First-principles data

DFT-PBE predicts that matlockite (PbFCl) (space group P4/nmm) (+3% biaxial strain parallel to (001)) has a theoretical band gap of 3.48 eV. Measurements on unstrained PbFCl (P4/nmm) find a band gap of 5.2 eV (single crystal, reflection spectroscopy).
PBE+D3(BJ) predicts that InB2As3 (space group P-6m2) has a ΔEf of 0.40 eV per atom.
DFT-PBEsol predicts that MgY2O4 (space group I4/mmm) has an atomic volume of 11.8 Å³ per atom.
DFT-PBE gives Ag3Cu3Sn2 (space group Pmm2) (strained +4.5% in shear between [010] and [001]) a theoretical band gap of 0.00 eV.
DFT-PBEsol predicts that Pd3NiGe4 (space group Pm) has a smallest first-neighbour distance of germanium of 2.404 angstrom and a longest center-to-vertex distance in the Ge coordination polyhedron of 2.845 angstrom.
DFT-PBE gives beta-silicon nitride (space group P63/m) (remark: doubtful: it includes the strain energy of another functional's geometry) a ΔEf of -0.99 eV per atom. As measured, it has a formation enthalpy of -828 kJ/mol (powder, 298.15 K, fluorine combustion calorimetry).
DFT-r2SCAN predicts that InAl2BP4 (space group P3m1) (uniaxially strained by +0.75% along [0001]) has a minimum optical phonon frequency ω_min at the Γ point (imaginary modes negative) of 58.27 1/cm.
mBJ gives SnCdO2 (space group P4mm) (in the unit cell of SnGeO2) a harmonic mean of the directional hole effective masses of 1.371 m₀.
HSE03 gives 2H-CuInO2 (space group P63/mmc) a theoretical minimum direct energy gap of 2.372 eV.
SevenNet-0 (machine-learned potential) predicts that LaY4P5 (space group R-3m) has a ΔEf of -1.62 eV per atom.
SevenNet-l3i5 (machine-learned potential) gives Co3Pb2S2 (space group R-3m) a B0 of 80 GPa.
PBE0@PBE gives a nanosheet of SnBiSbTe4 (ε_biax = -3% in plane) an EA of 3.55 eV.
DFT-PBE gives Li3SbNi2O6 (space group C2/m) (C2/m ordering, 67% unlike pairs) an atomic volume of 9.6 Å³ per atom. Experiment gives Li3SbNi2O6 (C2/m) a volume of 9.40 Å³/atom (298 K, diffraction).
PBE+D3(BJ) gives Ga4Se3S (space group P3m1) (-1% biaxial strain parallel to (0001)) a theoretical band gap of 1.14 eV.
DFT-PBEsol predicts that HfWSi4 (space group Amm2) (remark: doubtful: it includes the strain energy of another functional's geometry) has a ΔEf of -0.30 eV per atom.
r²SCAN+rVV10 gives MoReS4 (space group P-3m1) (remark: doubtful: it includes the strain energy of another functional's geometry) a ΔEf of -0.71 eV per atom.